DFT results

Q: What does r²SCAN+D3(BJ) give for ZnAt₂ [P3̄m1, No. 164]?
A: The calculated electronic band gap is 1.69 eV.

Task: estimate the PBEsol+DMFT result for Y₂Ni₂Te [P6̄m2, No. 187] ((0001) plane strained biaxially by -1%).
Answer: calculated electronic band gap 0.00 eV

Task: estimate the HSE result for LuF₃ [P3̄m1, No. 164].
Answer: calculated electronic band gap 9.41 eV

Q: What does GGA-PBEsol give for CrGe₂ [I4/mmm, No. 139] (keeping the CrSi₂ lattice)?
A: The calculated electronic band gap is 0.00 eV.

Q: What does HSE12s give for chalcopyrite CuGaTe₂?
A: The calculated electronic band gap is 1.52 eV.
Measurements on it find a band gap of 1.24 eV (300 K, p-type).

Q: What does PBE0 give for BaFeSeO₆ [P312, No. 149] (keeping the BaFeTeO₆ lattice) (remark: doubtful)?
A: The calculated electronic band gap is 3.15 eV.

Q: What does HSE give for RbSnSb [R3m, No. 160]?
A: The calculated electronic band gap is 0.73 eV.

Q: What does r²SCAN+rVV10 give for W₃MoS₃Se₅ [P3m1, No. 156] (under an applied pressure of 3 GPa)?
A: The calculated electronic band gap is 0.56 eV.

Q: What does WC give for cubic SrCl₂ ((111) plane strained biaxially by -1.2%)?
A: The calculated electronic band gap is 5.22 eV.
Measurements on unstrained SrCl2 (Fm-3m) find a band gap of 7.5 eV (Cl K and L2).

Task: estimate the optPBE-vdW result for BaCd2O3 [P-3m1] (on the lattice of SrCd2O3).
Answer: calculated electronic band gap 1.04 eV

Task: estimate the HSE06+D3 result for hexagonal GaTe.
Answer: calculated electronic band gap 0.99 eV
As measured, GaTe (P63/mmc) has a smallest direct gap of 1.45 eV (film, optical transmission).

Q: What does HSE give for TiW₂NbSi₄ [Pmm2, No. 25]?
A: The calculated electronic band gap is 0.00 eV.

Q: What does HSE12 give for PdTe [Cmcm]?
A: The calculated electronic band gap is 0.00 eV.
In experiments on PdTe (P63/mmc), the band gap is 0 eV (a metal, no gap).

Task: estimate the HSE result for Ba₄Mg₃ZnGe₄ [I4̄2m, No. 121].
Answer: calculated electronic band gap 0.00 eV

Task: estimate the r²SCAN result for BeHg3Te4 [P-4m2].
Answer: calculated electronic band gap 0.18 eV

Q: What does HSE give for α-Ga4GeO8 [C2/m]?
A: The calculated electronic band gap is 4.25 eV.